* W₂MoS₃Se₃ [Cm], 2D sheet, 1L: optB86b-vdW (remark: doubtful) electron affinity χ 3.7 eV
* Ba₂PCl [R-3m], (11-20) facet, 9.2 Å thick film: HSE06@PBE electron affinity χ 1.6 eV
* α-SnSe [Pnma], sheet, 2 layers: HSE06@PBE electron affinity χ 3.4 eV; vs experiment: SnSe (orthorhombic (GeS-type, Pnma)): electron affinity = 4.03 eV ((100) face, photoemission plus optical absorption)
* Bi₃SbTe₆ [Cm], 2D sheet, 2-layer slab: PBE+D3(BJ) (remark: doubtful) electron affinity χ 4.4 eV
* FeGaCl6 [R3], sheet, 1 layer: DFT (LDA) (remark: doubtful: the cells may be in different spin or electronic states, so their differences needn't come from the stated change) electron affinity χ 6.8 eV
* zinc-blende AlAs [F-43m], (110) surface, 10.1 Å film: rSCAN electron affinity χ 4.5 eV; vs experiment: AlAs (zincblende, F-43m): electron affinity = 3.5 eV (298 K)
* θ-aluminium oxide [C2/m], (100) facet, 17.4 Å thick film: DFT-PBE electron affinity χ 2.6 eV; vs experiment: Al2O3 (amorphous): electron affinity = 3 eV
* ordered Mg₀.₅Cd₀.₅S [P3m1], (11-20) facet, 8.2 Å thick film: HSE06@PBE electron affinity χ 3.6 eV
* SnGe₃S₄Se₄, 2D sheet: DFT-PBE (remark: doubtful) electron affinity χ 5.5 eV
* Ga₂AlPSb₂ [P3m1], (11-20) facet, 4.2 Å thick film: DFT-PBE electron affinity χ 3.5 eV
* GaS (gallium monosulfide), 2D sheet, at an in-plane biaxial strain of +1.2%: HSE03 electron affinity χ 3.8 eV
* α-bismuth triselenide, 2D sheet, 3-layer slab: PBE+D3(BJ) electron affinity χ 5.1 eV
* Al₂Ga₂Te₂SeS, 2D sheet: DFT (LDA) (remark: doubtful) electron affinity χ 4.1 eV
* BAs (boron monoarsenide), 2D sheet: DFT-PBE electron affinity χ 4.2 eV
* SnO₂ (stannic oxide) [P3₂21], (0001) facet, 14.6 Å thick film: HSE06@PBE electron affinity χ 5.5 eV; vs experiment: SnO2 (rutile, P42/mnm): electron affinity = 4.5 eV (approximate, from conduction band minimum versus vacuum)
* ordered Hf₀.₅Zr₀.₅O₂ [Pmmn], (100) facet, 5.4 Å thick film: DFT-PBE electron affinity χ 2.2 eV
* ordered Sn₀.₅Ge₀.₅N [Ima2], (010) facet, 3.8 Å thick film: DFT-PBEsol electron affinity χ 4.1 eV
* BaSnF6 [R-3], (11-20) surface, 11.4 Å film: HSEsol electron affinity χ 3.8 eV
* α-germanium monoselenide [Pnma], 2D sheet, 3-layer slab: RPBE electron affinity χ 3.4 eV; vs experiment: GeSe (Pnma): electron affinity = 4.27 eV (ionisation energy less the band gap)
* antifluorite dimagnesium germanide, (111) facet, 14.8 Å thick film: PBEsol+D3(BJ) electron affinity χ 2.4 eV
* α-molybdic oxide, 2D sheet, 2-layer slab: rev-vdW-DF2 electron affinity χ 7.0 eV; vs experiment: MoO3 (Pnma): electron affinity = 6.4 eV
* α-platinum(IV) oxide [P-3m1], 2D sheet, 2-layer slab: rev-vdW-DF2 electron affinity χ 5.8 eV
* α-cristobalite germanium oxide, (001) facet, 9.0 Å thick film: PBE+D3(BJ) electron affinity χ 5.6 eV
* tetragonal silver(I) iodide, 2D sheet, 3-layer slab: PBE+D3 electron affinity χ 3.9 eV